formula & space group & system & functional & result & measured \\
\hline
LaTiN$_{2}$ & Pmmn, no. 59 & neutral N vacancy (V$_\text{N}$), N-rich chemical potentials & DFT-r2SCAN & formation enthalpy 3.24 eV & - \\
B1 hafnium(III) nitride & - & - & revTPSS & formation energy -1.83 eV atom⁻¹ & formation enthalpy -88.24 kcal/mol (cubic) \\
V2Ru3Be & P-3m1 & - & DFT-r2SCAN & formation energy -0.46 eV atom⁻¹ & - \\
NdNiIn$_{4}$(112) slab & Cmcm, no. 63 & - & DFT-r2SCAN & r2SCAN E$_{ads}$(H$_{2}$O, molecular) -0.80 eV & - \\
MnCo$_{5}$Al$_{6}$(100) slab & Cmmm, no. 65 & - & RPBE & N adsorption energy (RPBE) -0.41 eV & - \\
3R β-cuprous thiocyanate & R3m, no. 160 & - & DFT-HSE06 & theoretical energy band gap 3.40 eV & band gap 3.6 eV (beta, hexagonal (rhombohedral), powder, UV-visible absorption) \\
Na$_{2}$BaSi$_{2}$O$_{6}$ & P2$_{1}$, no. 4 & - & r2SCAN+rVV10 & net magnetic moment μ 0.00 Bohr magnetons per atom & - \\
eta-Zr$_{3}$Zn$_{3}$O(311) slab & - & - & r2SCAN+rVV10 & surface energy 1.93 J/m2 & - \\
MgBeSn2P4 & I-4 & Bi on Sn's site & the study of a defect (r2SCAN, against HSE06's band edges) & formation energy of the defect with the Fermi level at mid-gap, under growth conditions that favour it 1.47 eV; E$_{form}$ (lowest-energy defect site, midgap E$_{F}$, growth conditions favouring the defect) 1.47 eV & - \\
Er$_{2}$NiCu & Amm2, no. 38 & - & DFT-r2SCAN & cell volume per atom 19.7 Å³/atom & - \\
Sc$_{3}$BC$_{3}$ & P4/mmm, no. 123 & - & DFT-r2SCAN & cell volume per atom 12.3 Å³/atom & - \\
W$_{15}$IrB$_{16}$(113) slab & C2, no. 5 & - & DFT-r2SCAN & surface energy 2.23 J/m2 & - \\
ZrCrSi(210) slab & Pnma, no. 62 & ISPIN = 1 & DFT-r2SCAN & workfunction 4.36 eV & - \\
Mg$_{16}$Cd$_{7}$GeTe$_{8}$Se$_{16}$(010) slab & Pm, no. 6 & - & DFT-r2SCAN & surface energy 0.29 J/m2 & - \\
Y$_{3}$Fe$_{2}$Si$_{3}$ & Cmcm, no. 63 & - & DFT-r2SCAN & largest atom-resolved magnetic moment 2.36 Bohr magnetons; saturation magnetisation μ_0M_s 0.00 T; abs((N_↑ − N_↓)/(N_↑ + N_↓)) at E$_{F}$ 0.00 %; energy gain of the FM state over the most stable alternative spin configuration -53 meV per magnetic atom & - \\
Ag$_{8}$In$_{8}$Te$_{15}$S & C2, no. 5 & - & HSEsol & formation energy -0.38 eV atom⁻¹ & - \\